Calculated properties

At the LDA level, orthorhombic Ge2N2O (Cmc21, no. 36) (+1% axial strain in the [010] direction) shows an electron effective mass of 0.35 electron masses.

At the HSE06 level, cubic Sn3P4 (P-43m, no. 215) (biaxial ε∥ = +0.8%, (111) plane) shows a calculated smallest direct gap of 1.539 eV, a median energy of the optical transitions of 4.470 eV, an energy relative to the unstrained cell of 1.121 meV/atom and a mean in-plane stress, positive in tension of 0.905 GPa.

According to PET-OMat-S (machine-learned potential), tetragonal Ta5W4Co (P4/mmm, no. 123) has a formation energy of -0.09 eV per atom.

At the PBEsol level, monoclinic Hf2TiSiO8 (P2/m, no. 10) shows a calculated smallest direct gap of 2.191 eV.

At the mBEEF level, tetragonal TaTiMoPd (P4mm, no. 99) shows a volume of 15.8 Å³ per atom.

According to r2SCAN, C15 UAl2 (+2% axial strain in the [001] direction) (remark: doubtful) has an energy relative to the unstrained cell of 3.841 meV/atom and a uniaxial stress, positive in tension of 3.275 GPa.

According to PBEsol, Hf3ZrO8 (R-3m) (at 10 GPa) has a volume of 10.3 Å³ per atom.

At the r2SCAN level, NaZrPO5 (C2/c) (+1.2% biaxial strain in the (001) plane) shows a volume of 13.0 Å³ per atom.

At the PET-OMat-S (machine-learned potential) level, orthorhombic HfZrNi2Au (Cmmm, no. 65) (under biaxial strain of +2% in the (001) plane, other dimensions fixed) shows an energy relative to the unstrained cell of 12.75 meV/atom and a mean in-plane stress, positive in tension of 5.835 GPa.

At the PET-OMat-S (machine-learned potential) level, hexagonal V3GaC2 (P63/mmc, no. 194) shows a shear modulus (Hill average) of 128.9 GPa, a Young's modulus (Hill average) of 311.8 GPa, an elastic constant C11 of 342.7 GPa, an elastic constant C12 of 78.15 GPa, an elastic constant C13 of 118.4 GPa and an elastic constant C33 of 293.5 GPa.

According to PBEsol, orthorhombic HfSi3C4 (Amm2, no. 38) (ordered, space group Imm2, 42% unlike pairs) has a median energy of the optical transitions of 5.207 eV and an energy relative to the Amm2 order of -0.001 meV/atom.

At the r2SCAN level, triclinic MgSb4O8 (P-1, no. 2) shows an electron effective mass of 1.09 electron masses.

At the PBEsol level, BaCaSbBr (R-3m) (remark: doubtful: two programs disagree under PBEsol) shows a hole mass (harmonic mean over directions) of 2.583 m_e.

At the rev-vdW-DF2+U level, orthorhombic CrBrI2 (Cmcm, no. 63) (remark: not the ground state) shows a magnetic moment of 0.75 μB per atom.

According to LDA, hexagonal CaTl2Bi2 (P63/mmc, no. 194) has a density of states within about 0.2 eV of the Fermi level of 0.251 states/eV per atom.

At the MACE-MPA-0 (machine-learned potential) level, tetragonal Au3Al (I4/mcm, no. 140) shows a formation energy of -0.20 eV per atom.

According to PBEsol, C4H12I4N2 (P-1) (at 6 GPa) has a volume of 11.1 Å³ per atom. Experimentally, C4H12I4N2 (P-1) at ambient pressure has a volume of 14.74 Å³/atom (295 K, diffraction).

At the MACE-MPA-0 (machine-learned potential) level, Co7Ag (P-6m2) shows a formation energy of 0.21 eV per atom.

At the rev-vdW-DF2 level, Ta4AlPb (I422) shows a density of states within about 0.2 eV of the Fermi level of 0.780 states/eV per atom.

According to PBEsol, defect pyrochlore PbSnO3 (pressure: 2 GPa) has a density of states within about 0.4 eV of the Fermi level of 0.618 states/eV per atom.

At the LDA level, tetragonal Hg2Y3 (P4/mmm, no. 123) (pressure: 6 GPa) shows a density of states within about 0.2 eV of the Fermi level of 1.288 states/eV per atom.

According to MS0, cubic Nb3In (Pm-3n, no. 223) has a volume of 18.5 Å³ per atom. In experiments on it, the volume is 18.64 Å³/atom (diffraction).

At the PBEsol level, rhombohedral CaMgC2N4 (R-3m, no. 166) shows a hole mass (harmonic mean over directions) of 1.093 m_e, a shear modulus (Hill average) of 20.90 GPa, a Young's modulus (Hill average) of 58.01 GPa, an elastic constant C11 of 111.3 GPa and an elastic constant C12 of 45.56 GPa.

At the HSE06 level, rhombohedral Cd5SSeTe3 (R3m, no. 160) (ordered, space group R3m, 14% unlike pairs) shows a calculated band gap of 1.00 eV.

According to LDA, orthorhombic SrCd2YTe4 (Imma, no. 74) (ordered, space group Imma, 62% unlike pairs) has a calculated band gap of 0.00 eV.

At the MVS level, cubic V4N (Pm-3m, no. 221) (biaxial ε∥ = -0.5%, (110) plane) shows a calculated band gap of 0.00 eV.

According to HSE06, orthorhombic Cd2HfZrN4 (Imma, no. 74) (ordered, space group Imma, 62% unlike pairs) (remark: doubtful: it includes the strain energy of another functional's geometry) has an energy relative to the P2/m order of 124.4 meV/atom.

At the PET-OMAD-S (machine-learned potential) level, triclinic Li4In2Al2Se3S5 (P1, no. 1) shows a volume of 22.1 Å³ per atom.

According to HSE06, LaCe5IrSe2 (Amm2) (remark: doubtful: it includes the strain energy of another functional's geometry) has a formation energy of -1.00 eV per atom.

According to GAM, hexagonal Ag2Si3 (P63/mmc, no. 194) has a density of states within about 0.2 eV of the Fermi level of 0.366 states/eV per atom.

According to EAM (force field), orthorhombic Ta5Ni (Cmmm, no. 65) has a volume of 16.9 Å³ per atom.

According to rev-vdW-DF2, tetragonal SrMgPF (P4/nmm, no. 129) has a bulk modulus of 54 GPa.